Compound; Symmetry; System; Theory; Remark; Volume [Å³ per atom]; experimental value
ordered W0.25Mo0.75; C2/m; R-3m site ordering; PET-OMat-S (machine-learned potential); -; 15.9; -
wurtzite GaSb; P63mc; under uniaxial strain of -1.5% in the [11-20] direction; GGA-PBEsol; -; 28.3; -
Ti2AlAs3; P-6m2; -; GGA-PBEsol; -; 17.4; -
GdPt2AgZn2; Imm2; (001) in-plane biaxial strain of -2.4%; PET-OMat-S (machine-learned potential); -; 17.2; -
ordered Hf0.25Zr0.75O2; Pmm2; (001) in-plane biaxial strain of +1%; GGA-PBE; -; 11.7; -
Ag2HgSi; F-43m; -; PBE+D3(BJ); -; 18.1; -
ordered Cd0.375Zn0.625S; P3m1; under uniaxial strain of +3% in the [1-100] direction; GGA-PBEsol; -; 21.5; -
MgZnSnSe4; C2/m; -; GGA-PBE; -; 25.2; -
MnO2; Pnnm; -; MACE-MPA-0 (machine-learned potential); -; 9.8; MnO2 (P42/mnm): volume 9.25 Å³/atom (diffraction)
YLuTa2O8; C2; -; GGA-PBE; -; 12.3; -
KLaNb2O6; P4/mmm; (100) in-plane biaxial strain of -1%; GGA-PBE; -; 13.1; -
SmY2CrCo; Pnnm; -; GGA-PBE; -; 24.2; -
TiRh; P4/mmm; -; GGA-PBE; -; 15.0; volume 14.95 Å³/atom (diffraction)
Na2InCrO4; C2/m; (001) in-plane biaxial strain of +1.5%; MACE-MPA-0 (machine-learned potential); -; 12.2; -
WMoS2Se2; Cm; -; GFN1-xTB (tight binding); -; 18.1; -
SrPtSb; P-6m2; (0001) in-plane biaxial strain of +1.5%; GGA-PBE; -; 28.0; -
ZrS2; P21/c; (010) in-plane biaxial strain of +0.8%; PET-OMAD-S (machine-learned potential); -; 20.0; -
Sr2HfRuO6; I4/m; under uniaxial strain of +2.4% in the [100] direction; RPBE; -; 13.6; -
WAl4; I4/m; -1.2% biaxial strain in the (100) plane; SevenNet-0 (machine-learned potential); -; 15.1; -
Sc2CuS3Se; P-6m2; -0.75% uniaxial strain along [11-20]; LDA; -; 20.0; -
GeBiTe2; C2/m; -; PET-OMAD-S (machine-learned potential); doubtful: it relaxed to a cell whose proportions differ from the given one's by over 8%; 29.2; -
ordered Si0.5Sn0.5; Pm-3m; -; GGA-PBE; -; 21.2; -
Ba2BiPbO6; C2/m; -; GGA-PBEsol; -; 16.5; -
Ag12Sn3Sb; Pmm2; -; PET-OMat-S (machine-learned potential); -; 19.6; -